Calculated properties

compound & space group & theory & bulk elastic modulus [GPa] & experiment \\
\hline
Ba2PbSnO6 & P4/mmm & PBE & 111 & - \\
hexagonal TiMoN$_{2}$ & No. 187 & PBEsol & 331 & - \\
rock-salt NbC & Fm-3m & PBEsol & 321 & bulk modulus = 296 GPa \\
rhombohedral CdBe$_{4}$S$_{3}$Se$_{2}$ & No. 160 & PBEsol & 79 & - \\
Cd3SSeTe & Imm2 & PET-OMAD-S (machine-learned potential) & 50 & - \\
tetragonal ordered CuS$_{0.5}$Se$_{0.5}$ & No. 99 & rev-vdW-DF2 & 37 & - \\
CuAl3 & C2/m & PBEsol & 100 & - \\
trigonal NbS$_{2}$ & No. 164 & PBE+D3(BJ) & 54 & NbS2 (phase not stated): bulk modulus = 57 GPa \\
monoclinic LaAu$_{3}$GaAl & No. 10 & PET-OMat-S (machine-learned potential) & 97 & - \\
Mg2ZrO4 & Imma & rigid-ion Morse (force field) & 145 & - \\
Sb2STe2 & R3m & PET-OMat-S+D3(BJ) (machine-learned potential) & 17 & - \\
face-centered cubic Rh & - & CHGNet 0.3.0 (machine-learned potential) & 227 & bulk modulus = 264 GPa (fcc, ultrasound) \\